r²SCAN gives hcp Li [P63/mmc] a resistivity from phonons at 300 K (in the basal plane) of 8.993 μΩ cm, a resistivity from phonons at 300 K (along c) of 9.238 μΩ cm, an electron-phonon coupling constant λ of 0.368 and an electrons' mean free path at 300 K of 11.61 nm. Experiment gives Li (bcc, Im-3m) a resistivity of 9.35 μΩ cm (295 K) and a resistivity of 8.55 μΩ cm (273 K). Experiment gives Li (phase not stated) an electron–phonon coupling constant of 0.4 (recommended thermodynamic lambda).
LDA gives BN [P-6m2] (at 6 GPa) a volume of 7.7 Å³ per atom. When BN (F-43m) at ambient pressure is measured, the volume is 5.91 Å³/atom (diffraction).
PET-OMAD-S (machine-learned potential) predicts that MoSiC<sub>2</sub> [R3m, No. 160] has an energy of formation of 0.25 eV per atom.
LDA gives aurostibite (AuSb<sub>2</sub>) (at 2 GPa) a volume of 24.3 Å³ per atom. Experimentally, AuSb2 (Pa-3) at ambient pressure has a volume of 24.60 Å³/atom (diffraction).
GGA-PBEsol gives hexagonal Li<sub>3</sub>P [P6<sub>3</sub>/mmc, No. 194] a lowest optical phonon at the zone centre (negative if imaginary) of 132.2 cm⁻¹.
GGA-PBEsol predicts that L12 TaIr3 [Pm-3m] has a volume of 14.6 Å³ per atom. In the lab, it shows a volume of 14.67 Å³/atom (diffraction).
GGA-PBEsol gives rock-salt SrS (+1.5% biaxial strain in the (111) plane) (remark: without LO-TO splitting) a top optical phonon of 178 cm⁻¹. In the lab, unstrained SrS (NaCl type, Fm-3m) shows a zone-centre TO phonon of 194 cm⁻¹.
GGA-PBEsol gives zinc-blende BeTe a mean electronic relative permittivity of 7.540, a mean lattice thermal conductivity at 300 K of 85.63 W/(m K), a mean lattice thermal conductivity at 300 K with a single isotope of each element of 178.1 W/(m K), a long-wavelength refractive index (mean over directions) of 2.746 and a birefringence (extraordinary less ordinary index) of 0.000. When BeTe (F-43m) is measured, the electronic permittivity is 7 (zinc blende, 298 K, infrared reflection) and the refractive index is 2.65 (at 589 nm).
PBE+rVV10L predicts that zeta′-Au<sub>5</sub>Sn has a density of states within about 0.2 eV of the Fermi level of 0.273 states/eV per atom.
GGA-PBEsol predicts that LiMg [Cmme] (2 + 2 superlattice) has a volume of 20.3 Å³ per atom.
GGA-PBEsol gives rock-salt TiC (+1.12% shear strain between [110] and [001]) (remark: without LO-TO splitting) a top optical phonon of 547 cm⁻¹.
HSE predicts that macedonite (PbTiO<sub>3</sub>) has a computed smallest direct gap of 3.957 eV.